Simulation summary

Pd7Te [Fm-3m] by DFT-PBEsol → bulk modulus 185 GPa
Cd3Te2S [Imm2] by DFT-r2SCAN → clamped-ion permittivity ε∞ computed with the r2SCAN functional 6.95
La3GaSeBr2 [P4/mmm] by r2SCAN+rVV10 → D_calc 5.31 g/cc, cohesive energy (E_coh) 4.73 eV/atom, electronic DOS g(EF) 0.167 per eV per atom
Rb3CoF6 [Fm-3m] by r2SCAN+rVV10 → G 15 GPa, Young's modulus 41 GPa
HfTa2N [P4/nmm] by DFT-r2SCAN → G 82 GPa, Young's modulus 220 GPa
SrCu2Ga3 [Cmcm], (100) surface by DFT-r2SCAN (remark: on the SrGa side of (100), N next to Sr, H to Ga and Sr) → kinetic barrier to dissociation of surface-bound NH3 with the r2SCAN meta-GGA 0.66 eV, r2SCAN transition-state energy for NH3 dissociation -0.063 eV
NaSbClF3 [Pbca] by DFT-r2SCAN → computed electronic band gap 5.06 eV
DyAu2Si2 [I4/mmm] by DFT-r2SCAN → bulk modulus 129 GPa
Ag3Cd [I4/mmm] by r2SCAN+rVV10 → D_calc 10.31 g/cc, energy relative to the most stable decomposition products -4 meV per atom, cohesive energy (E_coh) 2.77 eV/atom, electronic DOS g(EF) 0.26 per eV per atom
La12Ga20O47Se [P1], (1-10) surface by DFT-r2SCAN → surface energy γ 1.21 J/m²
Tm2GeTe [R-3m], (10-14)-oriented surface by RPBE (remark: on (10−14), next to Ge and Tm) → dissociative adsorption barrier of gas-phase N2 (RPBE) 1.77 eV, RPBE energy of N2 fragments coadsorbed on neighboring sites -1.02 eV
CsCl-type MgRh [Pm-3m] by DFT-r2SCAN → formation energy per atom -0.48 eV/atom
Ni2GaSbO6 [R3] by DFT-r2SCAN → G 93 GPa, Young's modulus 243 GPa
TaAl2 [Pnma] by DFT-r2SCAN → G 96 GPa, Young's modulus 238 GPa
Gd3Pt [Pnma] by DFT-r2SCAN → formation energy per atom -0.69 eV/atom
SrMg2N2 [P-3m1] by DFT-r2SCAN → computed min. direct gap 2.42 eV
antiperovskite Ca3SnO [Pm-3m] by DFT-HSE06 → atomic volume 22.5 Å3/atom [experiment: volume = 22.59 Å³/atom (diffraction)]
PbBi3S6 [Cmc2_1], (130)-oriented surface by r2SCAN+rVV10 → surface energy γ 0.39 J/m²
ZrGe2O6 [P-31m] by r2SCAN+rVV10 → bulk modulus 240 GPa
CdGaPS [R3m], (11-20)-oriented surface by r2SCAN+rVV10 → semilocal electron affinity χ = E_vac − EC 3.91 eV, E_vac − E_VBM (semilocal DFT) 5.75 eV
rutile SnO2 [P4_2/mnm], Se replacing Sn (Se_Sn) by the study of a defect in HSE06 (with r2SCAN's lattice and size correction) → HSE06 donor ionization energy 1.21 eV, deepest defect level from the nearest band edge (HSE06) 1.21 eV
Cu5Zn8 [I-43m] by DFT-PBEsol → net magnetic moment μ 0.00 μ_B/atom
TaV2 [I4/mmm], (110)-oriented surface, slab: large by BEEF-vdW, on RPBE's structures → BEEF-vdW adsorption energy of CO -2.53 eV
Bi2SeS2 [R-3m], (0001)-oriented surface by r2SCAN+rVV10 → ionization potential (IP) 6.40 eV